DFT results

| compound | space group | system | observed | method | result |
|---|---|---|---|---|---|
| Nb5 Se4 | No. 87 | +1% biaxial strain in the (110) plane | - | DFT-r2SCAN | volume 19.2 Å³/atom |
| triiodoborane (BI$_{3}$) | No. 176 | at 4 GPa | BI3 (P63/m) at ambient pressure: volume 38.96 Å³/atom (diffraction) | r²SCAN+D3(BJ) | volume 30.4 Å³/atom |
| Cd2Hg2SeTe3 | Amm2 | - | - | DFT-PBEsol | reflectance at 589 nm 35.18 %; refractive index at 589 nm 3.164; extinction coefficient at 589 nm 1.478; refractive index at 193 nm 1.366; extinction coefficient at 193 nm 2.213 |
| Br1 I1 | No. 63 | -3% biaxial strain in the (001) plane, other dimensions held | - | HSE06+D3 | computed band gap 2.18 eV |